Compound & Space group & System & Method & Remark & Result & experimental value \\
\hline
BiScSTe2 & - & Zn substituting for Sc in a sheet, 25% Zn & HSE03 & doubtful & vacuum work function 6.14 eV & - \\
Ga$_{4}$PAs$_{3}$ & Cm & (010) facet, film thickness 8.0 Å & HSE06@PBE & - & calculated E$_{g}$^dir 1.947 eV & Ga4PAs3 (alloy, F-43m): band gap = 1.72 eV (film, photoluminescence) \\
GaAl$_{4}$P$_{5}$ & Imm2 & neutral missing P atom (v$_{\mathrm{P}}$) (next to 3 Al and 1 Ga), 30-atom host supercell & r²SCAN+D3(BJ)-ATM & - & net spin magnetic moment per cell 1 μB; highest spin moment of any atom 0.090 μB & - \\
Zn2AsBr & R3m & - & PET-OMAD-S+D3(BJ) (machine-learned potential) & - & volume per atom 23.5 Å3/atom & - \\
Mg$_{3}$Zn$_{2}$O$_{5}$ & C2/m & neutral missing Mg atom (v$_{\mathrm{Mg}}$) (site 2 of 2), 30-atom host supercell & PBE+D3(BJ) & doubtful: the moment doesn't fit the electron count, so bands are partly filled on this k-mesh & net spin magnetic moment per cell 1.61 μB; highest spin moment of any atom 0.095 μB & - \\
GaAlO$_{3}$ & R$\bar{3}$ & (10$\bar{1}$1) facet, film thickness 4.1 Å & GGA-PBE & - & average nearest-neighbour interatomic distance 1.851 Å; slab thickness between the outermost nuclei 2.651 Å; smallest interatomic separation 1.837 Å & - \\
AlIn$_{4}$As$_{3}$Sb$_{2}$ & Cm & - & GGA-PBEsol & - & average distance from In to its 4 nearest neighbors 2.709 Å; average distance from Al to its 4 nearest neighbors 2.550 Å & - \\
indium metal (In) & P6$_{3}$/mmc & (10$\bar{1}$0) facet, film thickness 11.4 Å & GGA-PBEsol & - & average nearest-neighbour interatomic distance 3.245 Å; slab thickness between the outermost nuclei 10.32 Å; smallest interatomic separation 3.225 Å & - \\
Li$_{4}$Au$_{2}$GaAs & R3m & - & GGA-PBEsol & - & length of lattice vector a 4.364 Å; lattice parameter c 21.79 Å & - \\
In4TeSe2S & P3m1 & - & PBE+D3(BJ) & - & elastic stiffness c13 13.86 GPa; elastic stiffness c33 39.39 GPa; elastic stiffness c44 8.54 GPa & - \\
dicobalt carbide (Co$_{2}$C) & Pnnm & (100) facet, film thickness 8.6 Å & WC & - & electronic DOS in a window of about ±0.2 eV centered on the Fermi energy 0.963 states/eV per atom; degree of spin polarisation around E$_{F}$ -49.23 %; highest spin moment of any atom 0.928 μB & - \\
HfZrZn & I4mm & (110) facet, film thickness 4.5 Å & GGA-PBE & doubtful: it includes the strain energy of another functional's geometry & E$_{surf}$ 1.69 J/m^2 & - \\
Cd$_{2}$HgS$_{2}$Se & P3m1 & - & HSE06@PBE & - & calculated E$_{g}$^dir 0.958 eV & - \\
Na$_{3}$LiC$_{4}$ & Pmm2 & - & MACE-MPA-0+D3(BJ) (machine-learned potential) & - & maximum phonon frequency at Γ (simulation cell) 1865 cm-1 & - \\
BaSr$_{2}$Sc$_{2}$S$_{6}$ & I4mm & - & GGA-PBE & doubtful: it includes the strain energy of another functional's geometry & alloy formation enthalpy from the Fmmm parent compounds Ba$_{3}$Sc$_{2}$S$_{6}$ and Sr$_{3}$Sc$_{2}$S$_{6}$ -3.559 meV/atom & - \\
In$_{3}$GaO$_{6}$ & R3 & W substitutional on In (W$_{\mathrm{In}}$) (site 3 of 3), 1-in-12 replacement & revPBE & doubtful: it includes the strain energy of another functional's geometry & substitution energy E$_{sub}$ 0.92 eV & - \\
fcc elemental iron & Fm$\bar{3}$m & (110) facet, film thickness 4.9 Å & GGA-PBE & - & average nearest-neighbour interatomic distance 2.460 Å; slab thickness between the outermost nuclei 4.013 Å; smallest interatomic separation 2.460 Å & - \\
LaNbO4 & I41/a & (001) surface, 11.5 Å film & WC & - & calculated band gap E$_{g}$ 3.68 eV & bulk LaNbO4 (monoclinic fergusonite, C2/c): band gap = 4.35 eV (powder, UV-vis diffuse reflectance) \\
beta-potassium bismuth disulfide & - & (11$\bar{2}$0) facet, film thickness 8.2 Å & PET-MAD-S 1.6+D3(BJ) (machine-learned potential) & - & E$_{surf}$ 0.46 J/m^2 & - \\
tin antimonide (SnSb) & I$\bar{4}$m2 & (100) facet, film thickness 11.9 Å & GGA-PBE & - & E$_{surf}$ 0.20 J/m^2 & - \\
Si3C2Ge & P3m1 & neutral Ge-on-C antisite (site 2 of 2), 24-atom cell, from the pure elements & PET-OMat-S (machine-learned potential) & - & formation enthalpy 1.04 eV & - \\
rubidium germanium trichloride (RbGeCl$_{3}$) & P2$_{1}$/m & (100) facet, film thickness 16.4 Å & HSE06@PBE & - & EA 1.79 eV & - \\
trigonal Nb4WCN4 & P3m1 & sulfur at the carbon position, sublattice concentration 1/4 & GGA-PBEsol & - & electronic DOS in a window of about ±0.4 eV centered on the Fermi energy 0.192 states/eV per atom & - \\
TiNbCN & R3m & Zr substitutional on Ti (Zr$_{\mathrm{Ti}}$), 1-in-7 replacement & SevenNet-0 (machine-learned potential) & - & substitution energy E$_{sub}$ 0.34 eV & - \\
CaCu5-type LaCo$_{5}$ & P6/mmm & - & GGA-PBEsol & - & magnetic moment 1.12 μ_B/atom & saturation moment per atom = 1.22 μB \\
Al6As2PSb3 & Cm & - & r²SCAN+rVV10 & - & calculated band gap E$_{g}$ 0.77 eV & - \\
Ga3PAsSb & Imm2 & neutral Ga vacancy (next to 2 As and 2 P), 30-atom cell, from the pure elements & PET-OMAD-S (machine-learned potential) & - & formation enthalpy 2.99 eV & - \\
Ta$_{2}$Mo$_{2}$SSe$_{7}$ & P3m1 & - & optB88-vdW & - & ΔH$_{f}$ -0.83 eV/atom & - \\
Hf$_{2}$ZrS$_{3}$Se$_{3}$ & Cm & - & HSE06@PBE & - & calculated E$_{g}$^dir 1.639 eV & - \\
TiRuGe & P4/nmm & (001) facet, film thickness 6.1 Å & revPBE & - & vacuum work function 3.26 eV & - \\
SiGe & P3m1 & - & GGA-PBEsol & - & length of lattice vector a 3.928 Å; lattice parameter c 19.24 Å & - \\
YSi2TaO8 & I-4m2 & neutral H interstitial, 36-atom cell & GGA-PBE & - & net spin magnetic moment per cell 1 μB; highest spin moment of any atom 0.333 μB & - \\